Within DFT-r2SCAN, CaNi₁₂B₆ in R3̄m, no. 166 is found to have a cell volume per atom of 9.9 Å^3/atom. Measurements on it find a volume of 10.22 Å³/atom (diffraction). Within r²SCAN+rVV10, Mg₂ZnS₃ in Cmc2₁, no. 36 is found to have a cell volume per atom of 21.4 Å^3/atom. Within DFT-r2SCAN, Sr₃InP₃ in Pnma, no. 62 is found to have a cell volume per atom of 27.8 Å^3/atom. Experiment gives it a volume of 27.47 Å³/atom (diffraction). ZrGeO4 in I41/a was studied in DFT-HSE06, where its cell volume per atom equals 10.4 Å^3/atom. Experiment gives ZrGeO4 (I41/a) a volume of 10.41 Å³/atom (diffraction).